First-principles data

| Compound | Symmetry | Case | Functional | Remark | Result | measured |
|---|---|---|---|---|---|---|
| WMo3S8 | Pmm2 | - | rev-vdW-DF2 | - | density 5.635 g cm⁻³; nearest-neighbor distance averaged over all atoms 2.410 Å; unit cell dimension a 3.168 Å; b 12.34 Å; lattice constant c 5.488 Å; mean S–neighbor distance (3 nearest neighbors) 2.411 Å | - |
| Ba3B6Sn2O16 | No. 2 | - | HSE06 | - | calculated band gap Eg 4.69 eV | - |
| hexagonal hafnium diboride | - | Sc at the Hf position, 1 in 8 | PET-OMAD-S (machine-learned potential) | - | substitution energy 0.16 eV | - |
| AlMg4Sb(11-20) slab | No. 166 | 4.7 Å film | PET-MAD-S 1.6 (machine-learned potential) | - | surface energy γ 0.64 J/m2 | - |
| ordered BiSbSe1.5Te0.5S | No. 8 | - | PBE+D3(BJ) | doubtful: the gap is so narrow that the bands may be inverted | electron band mass 0.28 m_e | - |
| ordered In0.75Ga0.25As(010) slab | No. 8 | 4.2 Å film | PET-OMAD-S (machine-learned potential) | - | surface energy γ 0.47 J/m2 | - |
| w-boron nitride(11-20) slab | No. 186 | 7.7 Å film | HSEsol | - | calculated band gap Eg 5.37 eV | bulk BN (hexagonal, P63/mmc): band gap = 5.9 eV |
| AlB3N4 | No. 215 | - | MACE-MPA-0 (machine-learned potential) | - | volume per atom 7.1 Å^3/atom | - |
| HfGe3Si2N8 | No. 6 | - | PBE | - | mean Ge–neighbor distance (4 nearest neighbors) 1.862 Å | - |
| RuNiGe4 | R-3m | (11-20) surface, 8.1 Å film | PET-OMAD-S (machine-learned potential) | - | surface energy γ 1.06 J/m2 | - |
| ordered RuCl1.5Br1.5 | No. 6 | neutral Cl vacancy (site 4 of 6), 32-atom cell, from the pure elements | r2SCAN | doubtful: it includes the strain energy of another functional's geometry | formation energy E_f 2.44 eV | - |
| ordered W0.5Mo0.5S2 | No. 187 | I at the S position (next to 3 W), 1 in 16 | r2SCAN+rVV10 | - | calculated widest gap in the density of states around EF 0.601 eV; calculated highest occupied to lowest unoccupied eigenvalue gap 0.000 eV | undoped W0.5Mo0.5S2 (alloy, P63/mmc): band gap = 1.4 eV (photoluminescence at ambient conditions) |
| cobalt aluminide (CoAl) | No. 166 | (11-20) facet, 9.4 Å film | PBEsol | - | D(E) averaged from about 0.2 eV below to about 0.2 eV above EF 1.004 states/eV per atom; spin polarisation in the vicinity of the Fermi level -39.64 %; highest spin moment of any atom 1.054 Bohr magnetons | - |
| hafnium ditelluride (HfTe2) | No. 227 | (001) facet, 11.3 Å film | r2SCAN | - | valence band maximum below the vacuum level 5.31 eV | - |
| gamma-GaSe | R3m | sheet, 2 layers | optB88-vdW | - | EA 4.26 eV | GaSe (phase not stated): electron affinity = 3.35 eV |
| Re2AlB2 | Cmmm | (110) surface, 11.7 Å film | r2SCAN | - | vacuum work function 4.84 eV | - |